PbZn4S2Te3 (space group Cm) | r2SCAN meta-GGA | average volume per atom 27.2 Å3/atom
Si-III, under uniaxial strain of +3% in the [110] direction, other dimensions fixed | DFT (PBEsol) | calculated electronic band gap 0.00 eV; vs lab value: unstrained Si (Ia-3): band gap = 0.03 eV (far-infrared transmission)
Fe3Al (space group Fm-3m), uniaxial [111] strain of -1.2% | HSE06 hybrid DFT | calculated electronic band gap 0.00 eV; vs lab value: unstrained Fe3Al (Fm-3m): band gap = 0 eV (metallic, no gap)
In3P2As (space group Immm) | SevenNet-l3i5 (machine-learned potential) (remark: without LO-TO splitting) | highest optical phonon frequency at Γ 184 cm^-1